First-principles data

hexagonal close-packed Zr by PBE+D3 => elastic tensor component C33 174 GPa, elastic tensor component C44 23.6 GPa, elastic tensor component C66 43.4 GPa; vs experiment: C33 164.8 GPa (single crystal, ultrasonic), C44 32 GPa (hexagonal, single crystal, 293 K), C66 35.3 GPa (α, single crystal, 298 K)
Ti5Ge3 [P63/mcm] by DFT (LDA) => heat of formation -0.8 eV atom⁻¹; vs experiment: formation enthalpy -558 kJ/mol (give or take 0.052, by the third law with an estimated entropy, at 298 K, by Knudsen effusion mass spectrometry)
BiTeI [P3m1] by BLYP (remark: it relaxed far from the starting structure) => a-axis length 4.564 Å, lattice parameter c 11.639 Å; vs experiment: a = 4.336, c = 6.84 Å
Ti3GeC2 MAX phase by SCAN => a-axis length 3.081 Å, lattice parameter c 17.749 Å; vs experiment: a = 3.087 Å (powder, X-ray diffraction)